DFT results

| Compound | Space group | Functional | Result | observed |
|---|---|---|---|---|
| hexagonal Pd6BTe2 | P-62m | DFT-PBE | mean atomic volume 16.3 Å^3/atom | - |
| monoclinic Y2RuRhB4 | P21/m | DFT-PBE | formation enthalpy -0.66 eV atom⁻¹ | - |
| rhombohedral thallium monoselenide (TlSe) | R-3m | r2SCAN with the coupling to phonons | r2SCAN Sommerfeld coefficient 1.04 mJ/(mol K²) | - |
| wolframite-type manganese tungstate | - | a learned potential, Reuss's bound at 300 K, on a structure that the potential relaxed and DFT didn't | Reuss bulk modulus at 300 K from a machine-learning interatomic potential 136.4 GPa | bulk modulus 131 GPa (single crystal, high-pressure single-crystal diffraction of Macavei and Schulz) |